Calculated properties

PBEsol predicts that HgCN2 (R-3m) (remark: doubtful) has an orientationally averaged effective hole mass (harmonic average) of 0.656 m_e. PBEsol gives NbVC2 (Pmmn) (4 + 4 superlattice) an average DOS within approximately ±0.4 eV of the Fermi level of 0.499 states/eV per atom. PBEsol gives TiCoRhSi (Cmme) (1/1 SL) a ρ_calc of 7.944 g/cm³, a mean NN distance of 2.528 Å, a lattice constant a of 5.455 Å, a b of 6.702 Å, a c of 5.439 Å and a mean Rh–neighbor distance (12 nearest neighbors) of 2.632 Å. HSE06 predicts that Hf6FeSe2 (P-62m) has a V/N of 18.6 Å^3/atom. PBEsol gives LaAlTeSe (Pm) (1/1 SL) an orientationally averaged effective hole mass (harmonic average) of 0.190 m_e, a Hill-averaged shear modulus GH of 32.63 GPa, a Hill Young's modulus EH of 82.07 GPa, a highest zone-center phonon frequency of the computed cell of 279.2 cm-1, an isotropic Poisson ratio (VRH) of 0.258 and an aggregate compressional wave velocity VP of 4.139 km s⁻¹. MACE-MPA-0 (machine-learned potential) gives Ti2Co4CuRh (P4/mmm) (2/2 SL) a V/N of 12.2 Å^3/atom. optPBE-vdW predicts that MoWBC2 (Pmm2) (2/2 SL) has a formation energy from the elements of 0.33 eV atom⁻¹. SevenNet-l3i5 (machine-learned potential) predicts that HfFe4Zn (F-43m) has a formation energy from the elements of -0.20 eV atom⁻¹. LDA predicts that a sheet of Ag2BrI (two layers, parallel, I over a hollow) (remark: doubtful) has an electron affinity of 5.16 eV. PBEsol predicts that Cs2BiSbS4 (R3m) (2 + 2 superlattice) has a calculated electronic band gap of 0.59 eV. r2SCAN+D3(BJ) predicts that TaSe2 (R-3m) has a V/N of 22.2 Å^3/atom. As measured, TaSe2 (P63/mmc) has a volume of 21.67 Å³/atom (diffraction). HLE16 predicts that PbSeS (P21212) (2 + 2 superlattice) has a calculated electronic band gap of 1.19 eV. r2SCAN gives Mn2CoIn (F-43m) (remark: not the ground state) a R(589 nm) of 51.98 %, an index of refraction at 589 nm of 3.148, an index of refraction at 193 nm of 1.481 and a 193 nm extinction coefficient of 1.626. r2SCAN gives CuInSeS (Pm) (2/2 SL) a compression modulus of 67 GPa. HSE06 predicts that ZnCN2 (R-3m) has a ρ_calc of 4.048 g/cm³, a mean NN distance of 1.465 Å, a lattice constant a of 3.269 Å, a c of 14.02 Å and a mean Zn–neighbor distance (6 nearest neighbors) of 2.191 Å. r2SCAN predicts that Fe2Pd4CuAg (P4/mmm) (1/1 SL) has a calculated electronic band gap of 0.00 eV.